First-principles data

orthorhombic CrAlO₂Cl₂ (Pmm2) / rev-vdW-DF2 / lattice constant a: 3.160 Å / lattice constant b: 3.770 Å / lattice constant c: 7.745 Å / density: 3.272 g/cm³ / mean distance to the nearest neighbour: 2.062 Å / shortest distance from Cl to its first shell of neighbours: 2.313 Å
Ti5SiN8 (F-43m), -2% biaxial strain in the (001) plane / PET-MAD-S 1.6 (machine-learned potential) / volume: 10.2 Å³ per atom
trigonal Ag₂CuSn (P3m1) / GGA-PBE / lattice constant a: 3.094 Å / lattice constant c: 9.031 Å / density: 8.825 g/cm³ / mean distance to the nearest neighbour: 2.783 Å / shortest distance from Cu to its first shell of neighbours: 2.708 Å / longest distance from Cu to its first shell of neighbours: 3.094 Å
KMnF3 (P4/mmm) / r²SCAN (remark: doubtful) / lattice constant a: 4.185 Å / lattice constant c: 4.179 Å
orthorhombic Fe₅Co₂ (Fmmm), (001) in-plane biaxial strain of +2.4% / PET-OMat-S (machine-learned potential) / energy relative to the unstrained cell: 11.87 meV/atom / mean in-plane stress, positive in tension: 6.668 GPa
orthorhombic Ba₂ZrTiO₆ (Amm2) / GGA-PBE / calculated smallest direct gap: 3.114 eV
triclinic In₂Ga₃AlAs₆ (P1), (001) in-plane biaxial strain of -2.4% / PET-OMAD-S (machine-learned potential) / energy relative to the unstrained cell: 12.46 meV/atom / mean in-plane stress, positive in tension: -3.518 GPa
tetragonal Ce₃HfO₈ (P4/mmm), at a pressure of 1.5 GPa / GGA-PBE / calculated band gap: 1.84 eV
orthorhombic ZrTaSi₂ (Pmmm) / PET-MAD-S 1.6 (machine-learned potential) / bulk modulus: 128 GPa
Hf2TiNb3N6 (P3m1), +3% uniaxial strain along [11-20] / PET-OMAD-S (machine-learned potential) / volume: 10.7 Å³ per atom
monoclinic GST225 (Ge₂Sb₂Te₅) (Cm), uniaxially strained by +3% along [001] / HSE / calculated smallest direct gap: 0.236 eV [experiment: unstrained Ge2Sb2Te5 (alloy, P-3m1): optical gap = 0.5 eV (optical absorption edge)]
rhombohedral Li₄CaHgSn₂ (R-3m) / r2SCAN+D3(BJ) / density of states within about 0.2 eV of the Fermi level: 0.315 states/eV per atom
rhombohedral InSb₃S₆ (R3m) / PBE+D3(BJ) / energy of formation: -0.42 eV per atom
Na4CuPdF8 (P-1), -1.2% biaxial strain in the (001) plane / r²SCAN / lattice constant a: 3.249 Å / lattice constant b: 5.673 Å / lattice constant c: 9.437 Å / density: 3.961 g/cm³ / mean distance to the nearest neighbour: 2.025 Å / shortest distance from F to its first shell of neighbours: 1.899 Å
LaYAl2O6 (P4/mmm) / GGA-PBE / volume: 10.7 Å³ per atom
LaBiTi2O6 (R32), at 7.5 GPa / GGA-PBEsol / volume: 11.5 Å³ per atom
orthorhombic Cs₂LiVS₄ (Fddd), uniaxially strained by +2.4% along [010] / LDA / hole mass (harmonic mean over directions): 1.918 m_e / energy relative to the unstrained cell: 0.887 meV/atom / uniaxial stress, positive in tension: 0.435 GPa
trigonal Zn₆S₄SeTe (P3m1) / GGA-PBEsol / volume: 21.1 Å³ per atom
tetragonal HgZnSiS₄ (I-4) / HSE / calculated band gap: 2.80 eV
orthorhombic HfTa₂ZrSi₄ (Pmm2), (001) in-plane biaxial strain of -2% / rev-vdW-DF2 / calculated band gap: 0.00 eV
orthorhombic TiTaGe₂ (Pmm2), using the TiTaSi₂ cell parameters / GGA-PBE / density of states within about 0.2 eV of the Fermi level: 0.519 states/eV per atom / mean Fermi velocity: 5.372 10⁵ m/s
hexagonal Pd₃Sn (P-6m2), (0001) in-plane biaxial strain of -1.2% / LDA / volume: 16.0 Å³ per atom [experiment: unstrained Pd3Sn (Pm-3m): volume = 15.71 Å³/atom (diffraction)]
MgZnO2 (R-3m), +2% biaxial strain in the (0001) plane, other dimensions held / PET-OMat-S (machine-learned potential) / energy relative to the unstrained cell: 8.958 meV/atom / mean in-plane stress, positive in tension: 6.984 GPa
Ta3VS10 (Pm) / PET-MAD-S 1.6 (machine-learned potential) (remark: doubtful: it relaxed to a cell whose proportions differ from the given one's by over 8%) / bulk modulus: 18 GPa
rhombohedral GST-124 (GeSb₂Te₄) (R-3m) / GGA-PBEsol / lattice constant a: 4.245 Å / lattice constant c: 38.82 Å / density: 6.798 g/cm³ / mean distance to the nearest neighbour: 2.980 Å / shortest distance from Sb to its first shell of neighbours: 3.016 Å / longest distance from Sb to its first shell of neighbours: 3.132 Å [experiment: a = 4.24, c = 41.125 Å (stable, layered), density = 6.467 g/cm³ (stable, layered, calculated from lattice parameters)]
rhombohedral Cd₃BeS₃Se (R3m) / PET-OMAD-S (machine-learned potential) (remark: without LO-TO splitting) / top optical phonon: 474 cm⁻¹
indium monoiodide (InI), 2D sheet, ΔL/L0 = +1% along the in-plane direction orthogonal to a shortest lattice vector, other dimensions clamped / HSE / ionization potential: 5.31 eV
anatase-type zirconium oxide, (001) in-plane biaxial strain of +1% / r²SCAN / static permittivity: 16.2 [experiment: unstrained ZrO2 (phase not stated): static permittivity = 25 (approximate value)]
CsRbSc2Se4 (C2/m) / GGA-PBE / hole mass (harmonic mean over directions): 0.398 m_e
Ba2LiGaO4 (P4/mmm) / LDA (remark: doubtful: it includes the strain energy of another functional's geometry) / energy of formation: -2.66 eV per atom
rhombohedral InAl₄P₅ (R3m) / SCAN / hole mass (harmonic mean over directions): 0.386 m_e
brookite (titanium(IV) oxide) / GGA-PBEsol / longest distance from O to its first shell of neighbours: 2.059 Å